First-principles data

Crystal  Symmetry  Case  Theory  Remark  Result  lab value
cubic ordered Zr0.75Ti0.25C  Pm-3m  neutral V_Zr, 32-atom simulation cell  DFT-r2SCAN  -  average outward relaxation of the first-neighbor shell around the defect 0.085 Å; largest displacement of a host atom 0.102 Å  -
hexagonal ordered W0.25Mo0.75Se2  P-6m2  neutral V_Se (site 3 of 4), 36-atom simulation cell  DFT-PBE  -  calculated largest gap near E_F 0.293 eV; calculated occupied-unoccupied gap 0.293 eV  -
tetragonal HfTaNbC3  I4mm  (1 1 0) face, 9.1 Å thick  PW91  -  density of states within about 0.2 eV of the Fermi energy 0.241 states/eV per atom  -
tetragonal ZrNbCN  P4/mmm  B_C, 1 in every 8, with +3.6% equibiaxial strain parallel to (001) in the ordered crystal's frame  DFT-PBEsol  -  density of states within about 0.4 eV of the Fermi energy 0.372 states/eV per atom  -
cubic K2BiNbO6  Fm-3m  Zr_Bi, substituted fraction x = 1/4  RPBE  doubtful: it includes the strain energy of another functional's geometry  ΔE_sub -8.19 eV  -
cubic Fe  Fm-3m  -  WC  doubtful  density of states within about 0.4 eV of the Fermi energy 1.621 states/eV per atom  -
NaCl-type SnSe  -  (0 0 1) face, 12.1 Å thick  DFT-PBE  -  calculated direct gap E_g,dir 0.507 eV  bulk SnSe (orthorhombic (GeS-type, Pnma)): smallest direct gap 1.07 eV (single crystal, 20 K, photoreflectance)
AlSb  Cmc21  neutral Al interstitial, under -1% of biaxial strain in the (10-10) plane, 32-atom cell, Sb-rich  PET-OMat-S+D3(BJ) (machine-learned potential)  -  formation energy E_f 1.85 eV  -
Pd2Cu3  R-3m  (10-11) surface, 4.7 Å film  PET-OMat-S (machine-learned potential)  -  surface energy 1.58 J/m2  -
PdCrSb2  -  film, in (10-10) orientation,, around 7 angstroms thick, outermost antimony swapped out for arsenic  AM05  -  magnetization M 0.73 Bohr magnetons per atom  -
Sb3GaSe2Te4  -  neutral V_Te (site 1 of 4) in a sheet, 20-atom supercell, referenced to the pure elements  DFT-PBE  -  formation energy E_f 0.75 eV  -
Si-I  -  (1 1 1) face, 15.7 Å thick hydrogen-passivated film  SCAN  -  electron affinity 3.81 eV  -
ZrTi5N6  C2/m  (100) surface, 13.0 Å film  DFT-PBE  -  density of states within about 0.2 eV of the Fermi energy 0.447 states/eV per atom  -
monoclinic ordered WS0.25Se1.75  Pm  neutral V_Se (site 3 of 7), 24-atom supercell, referenced to the pure elements  rVV10  -  formation energy E_f 2.81 eV  -
orthorhombic W2MoSi6  C222  -  DFT-PBE  -  bulk modulus 216 GPa  -
fcc Al  -  Cd_Al, 1.85% Cd doping  DFT (LDA)  doubtful: the k-mesh, or the interpolation on it, may be too coarse  density of states within about 0.4 eV of the Fermi energy 0.336 states/eV per atom  -
monoclinic HfSnO4  P21/m  (0 1 0) face, 6.9 Å thick  RPBE  doubtful: it includes the strain energy of another functional's geometry  surface energy 0.98 J/m2  -
monoclinic ordered Mg0.5Zn0.5Cl2  C2/m  two-dimensional crystal, 4L  PBE+D3(BJ)  -  ionization potential (IP) 7.88 eV  -
tetragonal In2AlAs3  I-4m2  (1 0 0) face, 8.4 Å thick  HSE06@PBE  -  electron affinity 3.69 eV  -
trigonal Si3C  P3m1  (11-20) face, 6.8 Å thick  PBE+D3(BJ)  doubtful: it includes the strain energy of another functional's geometry  surface energy 0.97 J/m2  -
CdSnF6  R-3  In substituting for Cd, 1 in 4  DFT-PBEsol  -  ΔE_sub 0.19 eV  -
B2 CoFe  -  (1 1 0) face, 4.0 Å thick  DFT-PBE  -  magnetization M 2.30 Bohr magnetons per atom  -
cubic ordered Sn0.625Ge0.375  P-43m  P_Ge, substituted fraction x = 1/12  DFT-r2SCAN  -  density of states within about 0.4 eV of the Fermi energy 0.119 states/eV per atom  -
orthorhombic WSnTe4  Imma  -  DFT-r2SCAN  -  density of states within about 0.4 eV of the Fermi energy 0.476 states/eV per atom  -
orthorhombic TiO2  Pnma  (0 1 0) face, 3.7 Å thick  DFT-PBEsol  -  mean nearest-neighbour distance 1.808 Å; slab thickness between the outermost nuclei 2.433 Å; smallest interatomic separation 1.803 Å  -
trigonal ordered Ga0.5Al0.5Bi  P3m1  (11-20) face, 6.7 Å thick  DFT-PBEsol  -  surface energy 0.39 J/m2  -
orthorhombic Ru2CoAl3  Cmmm  -  SevenNet-0 (machine-learned potential)  -  atomic volume 13.1 Å^3/atom  -
CuBiOTe  P4/nmm  (100) surface, 8.0 Å film  DFT-PBEsol  -  surface energy 0.41 J/m2  -
rhombohedral Li2TaNbO6  R3  neutral V_Nb, 40-atom simulation cell  BLYP  -  calculated largest gap near E_F 2.040 eV; calculated occupied-unoccupied gap 0.000 eV  -
rhombohedral HfZr3Ni7Ge6  R-3m  -  DFT-r2SCAN  -  density of states within about 0.4 eV of the Fermi energy 0.743 states/eV per atom  -
Cd3HgZnTe5  P1  -  PET-OMAD-S (machine-learned potential)  -  VRH shear modulus G 14.73 GPa; Young's modulus E in the Hill approximation 39.52 GPa; max. Γ phonon freq. (computed cell) 177.3 1/cm; ΔE_mix vs. Cm Cd4ZnTe5 and Cm Hg4ZnTe5 1.351 meV atom⁻¹  -
monoclinic Te2Se  C2  -  DFT (LDA)  doubtful: it includes the strain energy of another functional's geometry  mixing energy relative to Te and Se in the P3121 structure -27.43 meV atom⁻¹  -